compound & space group & case & experiment & functional & remark & result \\
\hline
PbSiCSn & P3m1 & - & - & rev-vdW-DF2 & - & density 7.369 g/cm³; mean distance to the nearest neighbour 2.377 Å; lattice constant a 3.316 Å; lattice constant c 17.33 Å; mean distance from the Pb site to its first shell of neighbours 3.069 Å \\
Li$_4$CoF$_7$ & F$\bar{4}$3m & -0.75% (001) biaxial strain & - & DFT-PBE & - & density 2.500 g/cm³ \\
WReS$_3$Te & P3m1 & - & - & PBE+D3(BJ) & - & density 8.645 g/cm³; mean distance to the nearest neighbour 2.454 Å; lattice constant a 3.283 Å; lattice constant c 12.22 Å; mean distance from the Re site to its 6 nearest neighbours 2.393 Å \\
In2CuSn & P21/m & - & - & DFT-PBEsol & - & density 7.915 g/cm³; mean distance to the nearest neighbour 2.752 Å; lattice constant a 5.284 Å; lattice constant b 4.025 Å; lattice constant c 8.289 Å; β of the conventional cell 101.4 ° \\
LiLaGeP$_2$ & Pmmm & - & - & DFT-PBE & - & density 4.751 g/cm³; mean distance to the nearest neighbour 2.634 Å; lattice constant a 3.998 Å; lattice constant b 4.090 Å; lattice constant c 5.995 Å; mean distance from the Ge site to its 8 nearest neighbours 2.789 Å \\
ZrCo$_7$Si$_8$ & Pmmm & - & - & DFT-PBEsol & - & density 6.572 g/cm³; mean distance to the nearest neighbour 2.365 Å; lattice constant a 3.736 Å; lattice constant b 6.243 Å; lattice constant c 7.891 Å; mean distance from the Co site to its 12 nearest neighbours 2.536 Å \\
fluorite-type SrCl2 & Fm-3m & - & density 3.052 g/cm³ (fluorite, 300 K, X-ray density), a = 6.99 Å (CaF2 type) & DFT-PBEsol & - & density 3.181 g/cm³; mean distance to the nearest neighbour 2.995 Å; lattice constant a 6.917 Å; mean distance from the Cl site to its 4 nearest neighbours 2.995 Å \\
rock-salt LuTe & Fm-3m & - & a = 5.961 Å (diffraction) & DFT-PBEsol & - & density 9.530 g/cm³; mean distance to the nearest neighbour 2.976 Å; lattice constant a 5.952 Å; mean distance from the Te site to its 6 nearest neighbours 2.976 Å \\
Al$_2$AsBi & R3m & - & - & DFT-PBE & - & density 4.994 g/cm³; mean distance to the nearest neighbour 2.565 Å; lattice constant a 4.291 Å; lattice constant c 21.13 Å; mean distance from the Bi site to its 4 nearest neighbours 2.713 Å \\
CdMnSe$_2$ & R3m & - & - & DFT-PBE & not the ground state & density 4.869 g/cm³; mean distance to the nearest neighbour 2.581 Å; lattice constant a 4.294 Å; lattice constant c 20.85 Å; mean distance from the Se site to its 4 nearest neighbours 2.624 Å \\
Ni$_3$Al & P$\bar{3}$m1 & - & Ni3Al (Pm-3m): density 7.5 g/cm³ & DFT-PBE & - & density 7.242 g/cm³; mean distance to the nearest neighbour 2.470 Å; lattice constant a 2.611 Å; lattice constant c 7.889 Å; mean distance from the Ni site to its 12 nearest neighbours 2.550 Å \\
zinc blende GaN & - & - & density 6.095 g/cm³ (zincblende), a = 4.52 Å (β) & DFT-PBE & - & density 5.904 g/cm³; mean distance to the nearest neighbour 1.970 Å; lattice constant a 4.550 Å; mean distance from the N site to its 4 nearest neighbours 1.970 Å \\
cubic perovskite SrFeO$_3$ & - & AFM stacking of FM (110) layers & SrFeO3 (perovskite, Pm-3m): density 5.488 g/cm³ (from unit-cell volume) & DFT-PBE & - & density 5.510 g/cm³; mean distance to the nearest neighbour 2.091 Å \\
Zr2NP & R-3m & - & - & DFT-PBE & - & density 6.232 g/cm³; mean distance to the nearest neighbour 2.403 Å; lattice constant a 3.438 Å; lattice constant c 17.75 Å; mean distance from the Zr site to its 3 nearest neighbours 2.320 Å \\
CuCoAl$_2$ & Fm$\bar{3}$m & - & - & DFT-PBE & - & density 5.887 g/cm³; mean distance to the nearest neighbour 2.528 Å; lattice constant a 5.839 Å; mean distance from the Cu site to its 8 nearest neighbours 2.528 Å \\
Nb2MnB2 & P4/mbm & spins alternating (100) planes & - & DFT-PBEsol & - & density 7.902 g/cm³; mean distance to the nearest neighbour 2.153 Å \\